Simulation summary

According to GGA-PBEsol, ilmenite-type ZnSiO3 has a computed direct gap E_g,dir of 4.120 eV.
At the PBE0@PBE level, HfZrO4 (P-4m2, no. 115) (under 3 GPa pressure) shows a computed direct gap E_g,dir of 7.131 eV.
At the GW (G0W0@LDA) level, InAlSb2 (P3m1, no. 156) (under +3.6% shear between [11-20] and [0001]) shows a computed direct gap E_g,dir of 0.795 eV.
According to HSE06+D3(BJ), β-quartz SiO2 (ε_biax = -0.8% in the (0001) plane) has a computed direct gap E_g,dir of 7.662 eV. Experiment gives unstrained SiO2 (P42/mnm) an optical gap of 8.75 eV (single crystal, 290 K, optical absorption threshold).
According to GW (G0W0@PBE), Ga3ScAl2N6 (P31m, no. 157) has a computed direct gap E_g,dir of 3.947 eV.
At the GGA-PBEsol level, BaSr2Sn3O9 (P-3m1, no. 164) shows a computed direct gap E_g,dir of 1.369 eV.
At the GW (G0W0@PBE) level, LaOF (F-43m, no. 216) shows a computed direct gap E_g,dir of 7.470 eV.
According to HSE06@PBE, LaBiAl2O6 (R32, no. 155) (ε_biax = -1% in the (0001) plane) has a computed direct gap E_g,dir of 4.169 eV.